First-principles data

Within DFT (r2SCAN), a Va(Te) (q = 0) center (next to 3 Cd and 3 Sn) in Cd4SnS3Te2 [Cm, No. 8] (simulation box of 30 atoms) is found to have a DOS within ~0.4 eV of EF of 0.150 states/eV per atom.
A Bi(Nb) center (site 1 of 3) in Nb6CN5 [P-6m2, No. 187] (substitution level 1/24) was studied in DFT (r2SCAN), where its substitution energy E_sub equals 6.74 eV.
Within BEEF-vdW, intermetallic Mg4Co [I4/m, No. 87] is found to have a DOS within ~0.4 eV of EF of 0.517 states/eV per atom.
An Al(Ag) (q = 0) center (site 3 of 3) in intermetallic Sr2Ag4In3Al [P-4m2, No. 115] (simulation box of 30 atoms) was studied in DFT (PBEsol), where its DOS within ~0.4 eV of EF equals 0.486 states/eV per atom.
A Va(Cu) (q = 0) center in intermetallic Sr2Cu [C2/m, No. 12] (simulation box of 36 atoms) was studied in DFT (r2SCAN), where its average outward breathing displacement of the defect's nearest neighbours equals 0.212 Å and its max. displacement of host atoms equals 0.241 Å.
Within DFT-LDA, Cu2As2ClF9 [P1, No. 1] (far configuration) (remark: not the ground state) is found to have a total magnetic moment per cell of 0.000 μ_B and a largest atomic spin magnetic moment of 0.000 μ_B.
Within hybrid DFT (HSE06), the (110) surface plane of GeSi3 [I-42d, No. 122] (hydrogen-terminated film, 15.5 Å thick) is found to have an electron affinity χ of 3.45 eV.
A B(N) center (next to 6 W) in W2MoN3 (tungsten molybdenum nitride) [P-6m2, No. 187] (substitution level 1/12) was studied in AM05 (remark: doubtful: it includes the strain energy of another functional's geometry), where its substitution energy E_sub equals -0.96 eV.
Within DFT (PBEsol), Ba2SrB2O6 [C2/m, No. 12] is found to have a calculated Eg of 3.67 eV.
Within DFT (r2SCAN), a neutral Pt-on-Ru antisite in RuRh2Pt [I-4m2] (32-atom cell) is found to have an average outward breathing displacement of the defect's nearest neighbours of 0.030 Å and a max. displacement of host atoms of 0.033 Å.
Within HSEsol, KRb3Cd2Cl4Br4 [Amm2, No. 38] is found to have a calculated Eg of 3.92 eV.
intermetallic NbRu6Al5 [Immm, No. 71] was studied in DFT (r2SCAN), where its average volume per atom equals 13.7 Å³ per atom.
Within hybrid DFT (HSE06), S substituting for O in Ba2ScSbO6 [Fm-3m] (1 in 24) is found to have a calculated maximum gap around the Fermi energy of 4.435 eV and a calculated HOMO-LUMO energy gap ΔEHL of 4.435 eV. In the lab, undoped Ba2ScSbO6 (Fm-3m) shows a band gap of 4.2 eV (powder, diffuse reflectance).
A Sn(In) center in InAl5Sb6 (indium aluminum antimonide) [P3m1, No. 156] (substitution level 1/4) was studied in DFT (PBEsol), where its calculated maximum gap around the Fermi energy equals 0.440 eV and its calculated HOMO-LUMO energy gap ΔEHL equals 0.000 eV.
Within MS1, RbKNaSb [P-3m1] (remark: doubtful: it includes the strain energy of another functional's geometry) is found to have a ΔHf of -0.44 eV atom⁻¹.
An Al(Ge) center (site 1 of 2) in Hf3Ge3N8 [C2, No. 5] (substitution level 1/6) was studied in DFT (r2SCAN), where its substitution energy E_sub equals -1.43 eV.